DFT results

Li2ThN2 (P-3m1) by HSE06+D3 → mean atomic volume 12 A^3/atom [experiment: Li2ThN2 (P-3): volume = 13.11 Å³/atom (diffraction)]
Pa2ZnAs4 (I-42d) by r²SCAN → calculated density 8.85 g/cm^3, decomposition energy ΔEd (compound minus competing phases) 195 meV/atom, crystal binding energy relative to isolated atoms 4.39 eV atom⁻¹
LaFeCoSi2 (I-4m2) by r²SCAN → total magnetic moment per atom 0.0 Bohr magnetons per atom
Na2BaNiO4 (I-42m) by r2SCAN+U → maximum local magnetic moment 1.31 μB, saturation magnetization 0.00 T, lowest energy among non-FM spin configurations, referenced to FM -1 meV per magnetic atom
KAuTe2 (P4/mbm) by HSE06 → calculated energy band gap 1.3 eV
CaLa2Au3Pb3 (Imm2) by r²SCAN → mean atomic volume 29 A^3/atom
WSe4 (C2/c) by r2SCAN+rVV10 → heat of formation -0.2 eV atom⁻¹
K3TlO3 (C2/m) by r²SCAN → total magnetic moment per atom 0.0 Bohr magnetons per atom
inverse spinel CuFe2O4 (Imma) by HSE06 → calculated direct gap Eg^dir 2.34 eV, calculated density 5.41 g/cm^3 [experiment: CuFe2O4 (phase not stated): density = 5.35 g/cm³ (X-ray density)]
TaOsIrSi (P6_3mc) by r²SCAN → calculated density 16.03 g/cm^3, decomposition energy ΔEd (compound minus competing phases) 154 meV/atom, crystal binding energy relative to isolated atoms 7.47 eV atom⁻¹, N(EF) 0.65 per eV per atom
PdICl (Pc) by r2SCAN+rVV10 → E_exf 19.5 meV/Å^2
K3CoO4 (Pnma) by r2SCAN+U → calculated density 2.97 g/cm^3, decomposition energy ΔEd (compound minus competing phases) 42 meV/atom
NaGeO(AsO4) (C2/c) by r2SCANh → mean atomic volume 11 A^3/atom
RbSb2O5F (I4_1md) by an optimally tuned hybrid with spin-orbit coupling → calculated energy band gap 4.5 eV
Cs2O (P2_1/c) by r²SCAN → heat of formation -1.1 eV atom⁻¹ [experiment: Cs2O (hexagonal, R-3m): formation enthalpy = -346 kJ/mol (298 K)]
BaLaBiMnO6 (P-1) by r2SCAN+U → heat of formation -2.5 eV atom⁻¹
CsBeSbSe3 (Cmc21) by HSE06 → calculated energy band gap 1.2 eV
PtSbSe (P2_13) by r²SCAN → calculated density 10.07 g/cm^3, decomposition energy ΔEd (compound minus competing phases) 19 meV/atom, crystal binding energy relative to isolated atoms 4.05 eV atom⁻¹, N(EF) 0.44 per eV per atom
KTiCl2F2 (Cmmm) by r2SCAN+U → maximum local magnetic moment 0.71 μB, saturation magnetization 0.00 T, lowest energy among non-FM spin configurations, referenced to FM -4 meV per magnetic atom
HfPd2 (I4/mmm) by GGA-PBE → calculated density 12.57 g/cm^3, decomposition energy ΔEd (compound minus competing phases) 12 meV/atom, crystal binding energy relative to isolated atoms 5.41 eV atom⁻¹, N(EF) 0.64 per eV per atom
ordered Mg0.5Cd0.5S (F-43m) by r²SCAN → mean atomic volume 24 A^3/atom
NiCrO(AsO4) (C2/c) by HSE06 → calculated direct gap Eg^dir 3.45 eV, calculated density 4.82 g/cm^3
TbOs2Si2 (I4/mmm) by GGA-PBE → calculated density 11.69 g/cm^3, decomposition energy ΔEd (compound minus competing phases) -93 meV/atom, N(EF) 0.55 per eV per atom
NaLa2NiO6 (R-3) by r2SCAN+U → total magnetic moment per atom 0.1 Bohr magnetons per atom
Mn2F5 (P2_1) by r2SCAN+U+rVV10 → mean atomic volume 12 A^3/atom
Mn2(SO3)(OH)2 (Pnma) by r2SCAN+U → calculated density 3.40 g/cm^3, decomposition energy ΔEd (compound minus competing phases) 52 meV/atom
TiNbCSe (P-3m1) by GGA-PBE → heat of formation -0.9 eV atom⁻¹
K3InBrCl3 (Pm-3m) by r²SCAN → total magnetic moment per atom 0.0 Bohr magnetons per atom
CrO (Cccm) by r2SCAN+U+rVV10 → calculated direct gap Eg^dir 1.68 eV
Pb6Mg2Ge11O30 (P3) by r2SCAN+rVV10 → calculated energy band gap 3.1 eV
CsCu2VTe4 (Ama2) by GGA-PBE → total magnetic moment per atom 0.0 Bohr magnetons per atom
SrMn4O5 (C2/c) by r2SCAN+U → total magnetic moment per atom 0.0 Bohr magnetons per atom